DFT results

At the MACE-MPA-0 (machine-learned potential) level, RhPdAs (P6̄2m) shows an E_form of -0.4 eV atom⁻¹.

At the LDA level, Rh2O3(II)-type Ga₂O₃ shows a calculated energy gap of 2.6 eV. In the lab, Ga2O3 (beta, monoclinic, C2/m) shows a band gap of 4.6 eV (powder, 300 K, diffuse reflectance).

According to r²SCAN, V_{Si}⁰ in Sr₂Mg₂SiGe (P4mm) (cell size N_atoms = 24) has a mean outward NN displacement Δr around the defect of 0.004 Å and a largest host-atom relaxation distance of 0.091 Å.

At the WC level, Ba₃Pb₅Si₄O₁₆ (Pm) (remark: doubtful: it includes the strain energy of another functional's geometry) shows an E_form of -2.4 eV atom⁻¹.

According to r²SCAN, Co₂Pd₂Ni(112̄0) surface (R3m) (5.2 Å thick film) has a work function Φ of 4.5 eV.

At the SevenNet-l3i5 (machine-learned potential) level, LaY₄Al₂ (R3̄m) shows an average volume per atom of 28 Å³ per atom.

According to HSE06, NaHgSe(010) surface (C2/m) (13.4 Å thick film) has a calculated minimum vertical band gap of 2.491 eV.

According to PET-OMAD-S (machine-learned potential), As_{Bi} in Pd₂BiTe₃ (P3̄m1) (1 out of 6) has a ΔE_sub of 0.4 eV.